First-principles data

Within GFN1-xTB (tight binding), Si2C3 in R3m (at 1.5 GPa) is found to have an average volume per atom of 10.3 Å³ per atom.
Measurements on NbP (I41md) find a C11 of 350 GPa (tetragonal non-centrosymmetric, single crystal, 77 K, ultrasound pulse-echo) and a C33 of 280 GPa (tetragonal, 1.8 K, ultrasound pulse-echo with density). NbP in I4$_{1}$md, no. 109 was studied in DFT-r2SCAN (remark: doubtful), where its Hill shear modulus equals 110.3 GPa, its E$_{VRH}$ equals 278.6 GPa, its C$_{11}$ equals 334.6 GPa, its C$_{12}$ equals 167.0 GPa, its C$_{13}$ equals 117.7 GPa and its C$_{33}$ equals 299.1 GPa.
SnGeO4 in Pmmm was studied in MACE-MPA-0 (machine-learned potential), where its average volume per atom equals 11.2 Å³ per atom.
rocksalt GeC (-3% isotropic strain within the (001) plane) was studied in LAK, where its electronic density of states near the Fermi level (within about 0.2 eV) equals 0.348 states/eV per atom, its average band velocity magnitude at E$_{F}$ equals 6.615 10⁵ m/s, its strain energy per atom equals 20.97 meV/atom and its mean biaxial stress (tension positive) equals -11.31 GPa.
Measurements on InSb (F-43m) find a Knoop hardness of 220 kgf/mm² (25 g load, orientation-dependent), a longitudinal speed of sound of 3.8 km/s, a transverse speed of sound of 1.91 km/s (293 K) and a Debye temperature of 204 K (sphalerite, 300 K). Within DFT-PBEsol, InSb is found to have an empirically predicted hardness H$_{V}$ of 3.031 GPa, a longitudinal wave velocity of the polycrystalline aggregate of 3.509 km/s, a transverse elastic wave velocity in the polycrystal of 1.909 km/s and a Debye characteristic temperature from elastic data of 192.6 K.
Experimentally, ZnS (F-43m) has a formation enthalpy of -205.98 kJ/mol (298 K, more stable of two crystalline forms). Within MACE-MPA-0 (machine-learned potential), 6H-ZnS in P6$_{3}$mc, no. 186 is found to have an E$_{form}$ of -0.82 eV/atom.
Ga$_{2}$AlAs$_{3}$ in Imm2, no. 44 (+1% axial strain in the [010] direction) was studied in PET-OMAD-S (machine-learned potential), where its frequency of the lowest Γ-point optical mode (negative values denote imaginary frequencies) equals 72.43 cm-1.
In the lab, unstrained BaYMn2O5 (P4/nmm) shows an ordered moment of 2.91 μB (for Mn, powder neutron diffraction). Within BLYP, BaYMn$_{2}$O$_{5}$ in P4/mmm, no. 123 (-2.4% axial strain in the [001] direction) (remark: not the ground state) is found to have an electronic density of states near the Fermi level (within about 0.2 eV) of 0.303 states/eV per atom, a spin polarization around the Fermi energy of -2.38 % and a largest atomic spin magnetic moment of 3.319 μB.
Within DFT-PBE, CuAl in P4/mmm, no. 123 is found to have an electronic density of states near the Fermi level (within about 0.2 eV) of 0.317 states/eV per atom.
LuAuSSe in I4$_{1}$md, no. 109 was studied in DFT-r2SCAN, where its average volume per atom equals 22.6 Å³ per atom.
When Bi (R-3m) is measured, the bulk modulus is 31.3 GPa (293 K). simple cubic Bi in Pm-3m was studied in DFT-PBEsol, where its bulk modulus equals 53 GPa.
In experiments on unstrained AlSb (F-43m), the static permittivity is 12.04. Within DFT-PBEsol, AlSb in F-43m (-0.8% uniaxial strain along [110]) is found to have an ε(0) of 13.2.
Within DFT-PBEsol, FeBC in P6$_{3}$mc, no. 186 is found to have a calculated energy gap of 0.00 eV.
Within MACE-MPA-0+D3(BJ) (machine-learned potential), cuprite (Cu$_{2}$O) (uniaxial [111] strain of +3%, laterally clamped) is found to have a frequency of the lowest Γ-point optical mode (negative values denote imaginary frequencies) of 54.74 cm-1.
Within DFT-PBE, TiHf$_{2}$VSi$_{4}$ in Pmmm, no. 47 is found to have an average volume per atom of 15.9 Å³ per atom.
Within PBE+D3(BJ), ZrSnSe$_{4}$ in P2/m, no. 10 (-1.5% isotropic strain within the (100) plane) (remark: doubtful: the k-mesh, or the interpolation on it, may be too coarse) is found to have an electronic density of states near the Fermi level (within about 0.2 eV) of 0.242 states/eV per atom.